compound	symmetry	system	method	computed minimum direct band gap [eV]	experiment
zincblende gallium nitride	-	P = 3 GPa	WC	1.812	GaN (cubic, F-43m) at ambient pressure: band gap = 3.3 eV
rutile TiO2	P42/mnm	-3% biaxial strain in the (001) plane	GW (G0W0@PBE)	3.307	unstrained TiO2 (rutile, P42/mnm): smallest direct gap = 3.2 eV
aluminum nitride	#216	-	PBE+D3(BJ)	4.380	AlN (F-43m): smallest direct gap = 5.93 eV (film, spectroscopic ellipsometry)
MgZn2O3	#36	(001)-plane biaxial strain: +3%, cell clamped out of plane	DFT (PBE)	1.271	MgZn2O3 (alloy, P63mc): band gap = 3.99 eV (film, optical transmission)